## Ca6RhPt (Amm2), neutral V_Ca (site 2 of 4), periodic cell with 24 atoms
r2SCAN results
density of states within about 0.4 eV of the Fermi energy: 0.553 states/eV per atom

## NbMo5 (C2/m), Hf substituting for Nb, 1 in 6
PBEsol results
density of states within about 0.4 eV of the Fermi energy: 0.590 states/eV per atom

## Ti6Co7Al16 (Fm-3m)
N12 results
density of states within about 0.4 eV of the Fermi energy: 0.732 states/eV per atom

## B20 NiSi (P213), Au substituting for Si, 1 in 16
r2SCAN results
density of states within about 0.4 eV of the Fermi energy: 0.301 states/eV per atom

## CmCd3O4 (Pm-3m)
r2SCAN results
remark: doubtful
density of states within about 0.4 eV of the Fermi energy: 0.115 states/eV per atom
degree of spin polarisation around EF: -5.90 %

## NiAuSn6 (C2/m)
vdW-DF-C09 results
remark: doubtful
density of states within about 0.4 eV of the Fermi energy: 0.473 states/eV per atom

## TaW7 (Pm-3), Mn_W (14-fold site), 3.57% Mn substitution
r2SCAN results
density of states within about 0.4 eV of the Fermi energy: 0.524 states/eV per atom

## TiIrCo2 (P4/mmm), neutral Co_Ir, periodic cell with 32 atoms
r2SCAN results
remark: doubtful: the cells may be in different spin or electronic states, so their differences needn't come from the stated change
density of states within about 0.4 eV of the Fermi energy: 0.730 states/eV per atom
degree of spin polarisation around EF: -69.24 %
total spin magnetic moment of the cell: 21.35 Bohr magnetons
highest spin magnetic moment among all atomic sites: 1.551 Bohr magnetons

## CoPt9Ni2 (P4/mmm), neutral V_Pt (site 3 of 4), periodic cell with 48 atoms
PBEsol results
density of states within about 0.4 eV of the Fermi energy: 1.387 states/eV per atom
degree of spin polarisation around EF: -31.31 %
highest spin magnetic moment among all atomic sites: 1.993 Bohr magnetons

## Cd3In (P4/mmm), Zn_In, biaxial ε∥ = +0.8% on (001), 25% Zn
r²SCAN+D3(BJ) results
remark: doubtful
density of states within about 0.4 eV of the Fermi energy: 0.309 states/eV per atom

## FeCoNiAl (F-43m), neutral Al_Ni, periodic cell with 32 atoms
PBEsol results
density of states within about 0.4 eV of the Fermi energy: 0.929 states/eV per atom
degree of spin polarisation around EF: -55.37 %
total spin magnetic moment of the cell: 32.91 Bohr magnetons
highest spin magnetic moment among all atomic sites: 2.695 Bohr magnetons

## corundum-type titanium(III) oxide, F_O, 4.17% F substitution
GFN1-xTB (tight binding) results
density of states within about 0.4 eV of the Fermi energy: 1.700 states/eV per atom

## MnFe (R-3m)
rSCAN results
density of states within about 0.4 eV of the Fermi energy: 1.396 states/eV per atom
degree of spin polarisation around EF: -0.16 %
highest spin magnetic moment among all atomic sites: 2.546 Bohr magnetons

## AsP (P21/m), Pb_As, 1 of 16 replaced
LDA results
density of states within about 0.4 eV of the Fermi energy: 0.175 states/eV per atom

## Sc5Co2Ag (Fmmm)
HSE06 results
density of states within about 0.4 eV of the Fermi energy: 0.731 states/eV per atom

## AlB2-type molybdenum diboride, Pd_Mo, 4.17% Pd substitution
HSE06 results
density of states within about 0.4 eV of the Fermi energy: 0.307 states/eV per atom

## A15 Nb3Rh, Sn_Nb, 1 of 24 replaced
r2SCAN results
density of states within about 0.4 eV of the Fermi energy: 0.782 states/eV per atom

## Mo2RhAl (P4/mmm)
TM results
density of states within about 0.4 eV of the Fermi energy: 0.719 states/eV per atom

## SrIr4Zn8 (C2/m), neutral Ir-on-Zn antisite (next to 4 Ir and 6 Zn), 26-atom cell
HSE06 results
density of states within about 0.4 eV of the Fermi energy: 0.318 states/eV per atom

## MgIr2Sn2 (P2/c)
r²SCAN+SOC results
density of states within about 0.4 eV of the Fermi energy: 0.380 states/eV per atom

## CoPd (P-6m2)
LDA results
density of states within about 0.4 eV of the Fermi energy: 1.133 states/eV per atom
degree of spin polarisation around EF: -70.98 %
highest spin magnetic moment among all atomic sites: 1.863 Bohr magnetons
E_MAE (easy axis > 0): 0.145 meV per atom
volumetric magnetocrystalline anisotropy Kmc (positive for easy axis, negative for easy plane): 1.827 MJ/m³
orbital moment m_orb of the most strongly magnetic element: 0.107 Bohr magnetons
experimental value: Co0.5Pd0.5 (alloy, Fm-3m): ordered moment 1.97 μB (for Co, magnetic diffuse neutron scattering)

## In3B2P2As3 (Cm), Si_As (next to 1 B), 1 of 9 replaced
HSE06 results
density of states within about 0.4 eV of the Fermi energy: 0.061 states/eV per atom

## Mg3Pt4Zn (I4/mmm)
PBEsol results
density of states within about 0.4 eV of the Fermi energy: 0.248 states/eV per atom

## Mg2Pd3Sn3 (P63/mcm), Cd_Mg, 1 of 8 replaced
HSEsol results
density of states within about 0.4 eV of the Fermi energy: 0.268 states/eV per atom